Ba3Zn3P2TeO14 (P321): calculated and measured properties

Lattice constant a: experiment: 8.474 Å (293 K, diffraction) | calculated: DFT (PBE) 8.625 Å
Lattice constant c: experiment: 5.282 Å (293 K, diffraction) | calculated: DFT (PBE) 5.352 Å
Volume: experiment: 14.28 Å³/atom (293 K, diffraction) | calculated: r2SCAN+rVV10 14.14 Å³/atom; DFT (PBE) 14.99 Å³/atom; PBE+D3 15.03 Å³/atom; DFT (r2SCAN) 14.35 Å³/atom; MACE-MPA-0 (machine-learned potential) 15.02 Å³/atom; hybrid DFT (HSE06) 14.49 Å³/atom